How well do first-principles methods describe As2Se3 (P21/c)?

Band gap
- calculated, revPBE+D3(BJ): 0.96 eV
- calculated, LAK: 1.41 eV
- calculated, HSE06: 1.51 eV
- calculated, LDA: 0.80 eV
- calculated, HSEsol: 1.52 eV
- calculated, PBEsol+D3(BJ): 0.75 eV
- calculated, PBE+D4: 0.87 eV
- calculated, r2SCAN+D3(BJ): 1.13 eV
- calculated, PBE+D3: 1.17 eV
- calculated, HSE06+D3: 1.69 eV
- calculated, vdW-DF: 1.00 eV
- calculated, PBEsol+D3: 0.71 eV
- calculated, QSGW: 2.08 eV
- calculated, r2SCAN+rVV10: 1.02 eV
- expt.: 1.99 eV (single crystal, 10 K, electroabsorption)
- expt.: 2.0 eV (optical gap, monoclinic, single crystal, 10 K, direct-transition fit to absorption edge)